First-principles data

Formula	Symmetry	Case	Method	Remark	Result	measured
orthorhombic Ga4BPAs4	Imm2	+1% (100) biaxial strain	HSE06	-	lattice parameter a 3.802 angstrom; unit-cell edge length b 3.875 angstrom; c 27.98 angstrom; D_calc 4.998 g cm⁻³; nearest-neighbor distance averaged over all atoms 2.351 angstrom; distance from gallium to the closest atom in its first coordination shell 2.383 angstrom	-
tetragonal Mn2Fe3Co5	P4/mmm	pressurized to 12 GPa	PBEsol	-	lattice parameter a 2.391 angstrom; c 17.05 angstrom; D_calc 9.746 g cm⁻³; nearest-neighbor distance averaged over all atoms 2.385 angstrom; distance from cobalt to the closest atom in its first coordination shell 2.377 angstrom; longest Co–X distance (X = first-shell neighbor) 2.426 angstrom	-
Hf5TiRh8In2	P2/m	-1.2% biaxial strain in the (100) plane	r²SCAN	-	lattice parameter a 8.019 angstrom; unit-cell edge length b 4.455 angstrom; c 7.956 angstrom; D_calc 12.43 g cm⁻³; nearest-neighbor distance averaged over all atoms 2.676 angstrom; distance from indium to the closest atom in its first coordination shell 2.839 angstrom	-
tetragonal NpRh2Ge2	I4/mmm	+0.5% (110) biaxial strain	PBEsol	-	lattice parameter a 4.052 angstrom; c 10.48 angstrom; D_calc 11.35 g cm⁻³; nearest-neighbor distance averaged over all atoms 2.575 angstrom; distance from neptunium to the closest atom in its first coordination shell 3.121 angstrom; longest Np–X distance (X = first-shell neighbor) 3.312 angstrom	-
tetragonal NiBi2O6	P4_2/mnm	FM ordering	r²SCAN	-	lattice parameter a 4.821 angstrom; c 9.756 angstrom; D_calc 8.387 g cm⁻³; nearest-neighbor distance averaged over all atoms 2.050 angstrom	-
trigonal AuPbBi	P3m1	-	r²SCAN	-	lattice parameter a 4.482 angstrom; c 5.091 angstrom; D_calc 11.50 g cm⁻³; nearest-neighbor distance averaged over all atoms 2.863 angstrom; distance from gold to the closest atom in its first coordination shell 2.830 angstrom; longest Au–X distance (X = first-shell neighbor) 2.930 angstrom	-
orthorhombic MgCd3Se3Te	Pmm2	-0.5% (001) biaxial strain	r²SCAN	-	lattice parameter a 4.041 angstrom; unit-cell edge length b 5.722 angstrom; c 8.189 angstrom; D_calc 6.367 g cm⁻³; nearest-neighbor distance averaged over all atoms 2.811 angstrom; distance from cadmium to the closest atom in its first coordination shell 2.828 angstrom	-
tetragonal CsSn2Br5	I4/mcm	uniaxial [110] strain of +3%	r²SCAN	-	lattice parameter a 8.686 angstrom; c 15.47 angstrom; D_calc 4.384 g cm⁻³; nearest-neighbor distance averaged over all atoms 2.890 angstrom; distance from bromine to the closest atom in its first coordination shell 2.704 angstrom; longest Br–X distance (X = first-shell neighbor) 3.208 angstrom	unstrained CsSn2Br5 (I4/mcm): a = 8.504, c = 15.299 Å (powder, 295 K, synchrotron XRD)
monoclinic Cd5HgS3TeSe2	Cm	-2.4% (001) biaxial strain	HSE06	-	lattice parameter a 15.54 angstrom; unit-cell edge length b 4.212 angstrom; c 10.51 angstrom; D_calc 5.720 g cm⁻³; nearest-neighbor distance averaged over all atoms 2.583 angstrom; distance from mercury to the closest atom in its first coordination shell 2.562 angstrom	-
monoclinic Ir3AgCu4	Cm	-1% (001) biaxial strain	r²SCAN	-	lattice parameter a 18.07 angstrom; unit-cell edge length b 2.660 angstrom; c 4.567 angstrom; D_calc 14.61 g cm⁻³; nearest-neighbor distance averaged over all atoms 2.593 angstrom; distance from copper to the closest atom in its first coordination shell 2.593 angstrom	-
tetragonal VRh	P4/mmm	-	r²SCAN	-	lattice parameter a 2.723 angstrom; c 3.626 angstrom; D_calc 9.499 g cm⁻³; nearest-neighbor distance averaged over all atoms 2.645 angstrom	a = 2.749, c = 3.595 Å (diffraction)
monoclinic CsCr5Te8	C2/m	pressurized to 0.5 GPa	r²SCAN	-	lattice parameter a 20.55 angstrom; unit-cell edge length b 4.008 angstrom; c 9.767 angstrom; D_calc 6.024 g cm⁻³; nearest-neighbor distance averaged over all atoms 2.802 angstrom; mean first-shell distance at the Te site 2.763 angstrom	-
orthorhombic MnPt2Al	Cmmm	+3% (010) biaxial strain	PBEsol	not the ground state	lattice parameter a 5.789 angstrom; unit-cell edge length b 6.847 angstrom; c 2.928 angstrom; D_calc 13.51 g cm⁻³; nearest-neighbor distance averaged over all atoms 2.677 angstrom; distance from platinum to the closest atom in its first coordination shell 2.677 angstrom	-
trigonal ZnAs2 (zinc diarsenide)	P-3m1	-	r²SCAN	-	lattice parameter a 3.677 angstrom; c 4.830 angstrom; D_calc 6.320 g cm⁻³; nearest-neighbor distance averaged over all atoms 2.645 angstrom; smallest separation between any zinc atom and another atom 2.684 angstrom	ZnAs2 (P21/c): density = 5.08 g/cm³
rhombohedral Hf2Mn3Fe	R-3m	-	PBEsol	-	lattice parameter a 4.836 angstrom; c 12.12 angstrom; D_calc 11.72 g cm⁻³; nearest-neighbor distance averaged over all atoms 2.565 angstrom; distance from hafnium to the closest atom in its first coordination shell 2.840 angstrom; longest Hf–X distance (X = first-shell neighbor) 3.005 angstrom	-
tetragonal CaAu2Sn7	I4/mmm	-	r²SCAN	-	lattice parameter a 4.702 angstrom; c 23.74 angstrom; D_calc 8.005 g cm⁻³; nearest-neighbor distance averaged over all atoms 2.998 angstrom; distance from tin to the closest atom in its first coordination shell 2.896 angstrom; longest Sn–X distance (X = first-shell neighbor) 3.419 angstrom	-
Cu2NiSn	R3m	-	r²SCAN	-	lattice parameter a 4.242 angstrom; c 20.81 angstrom; D_calc 9.357 g cm⁻³; nearest-neighbor distance averaged over all atoms 2.561 angstrom; distance from tin to the closest atom in its first coordination shell 2.549 angstrom; longest Sn–X distance (X = first-shell neighbor) 3.069 angstrom	-
MgCdCoAs2O8	P1	+1.6% biaxial strain in the (001) plane	PBEsol	-	lattice parameter a 5.359 angstrom; unit-cell edge length b 5.363 angstrom; c 6.730 angstrom; D_calc 4.657 g cm⁻³; nearest-neighbor distance averaged over all atoms 1.794 angstrom; distance from magnesium to the closest atom in its first coordination shell 1.981 angstrom	-
trigonal Rh4NiCu5	P3m1	-	PBEsol	-	lattice parameter a 2.607 angstrom; c 21.01 angstrom; D_calc 10.59 g cm⁻³; nearest-neighbor distance averaged over all atoms 2.549 angstrom; distance from rhodium to the closest atom in its first coordination shell 2.537 angstrom; longest Rh–X distance (X = first-shell neighbor) 2.655 angstrom	-
tetragonal V5Se4	I4/m	pressurized to 12 GPa	r²SCAN	-	lattice parameter a 9.037 angstrom; c 3.229 angstrom; D_calc 7.185 g cm⁻³; nearest-neighbor distance averaged over all atoms 2.416 angstrom; distance from selenium to the closest atom in its first coordination shell 2.392 angstrom; longest Se–X distance (X = first-shell neighbor) 2.605 angstrom	-
monoclinic NiTlSe	C2/m	-	r²SCAN	-	lattice parameter a 12.66 angstrom; unit-cell edge length b 3.558 angstrom; c 5.990 angstrom; D_calc 8.430 g cm⁻³; nearest-neighbor distance averaged over all atoms 2.459 angstrom; β (conventional cell) 92.75 degrees	-
rhombohedral BeCd3TeSe3	R3m	-	HSE06	-	lattice parameter a 8.440 angstrom; c 10.49 angstrom; D_calc 5.471 g cm⁻³; nearest-neighbor distance averaged over all atoms 2.443 angstrom	-
trigonal RuRh4Ni5	P3m1	-	r²SCAN	-	lattice parameter a 2.634 angstrom; c 20.63 angstrom; D_calc 10.80 g cm⁻³; nearest-neighbor distance averaged over all atoms 2.527 angstrom; distance from ruthenium to the closest atom in its first coordination shell 2.519 angstrom; longest Ru–X distance (X = first-shell neighbor) 2.640 angstrom	-
rhombohedral ZnAl4As4S	R3m	-	HSE06	-	lattice parameter a 3.994 angstrom; c 48.67 angstrom; D_calc 3.742 g cm⁻³; nearest-neighbor distance averaged over all atoms 2.408 angstrom; distance from zinc to the closest atom in its first coordination shell 2.418 angstrom; longest Zn–X distance (X = first-shell neighbor) 2.455 angstrom	-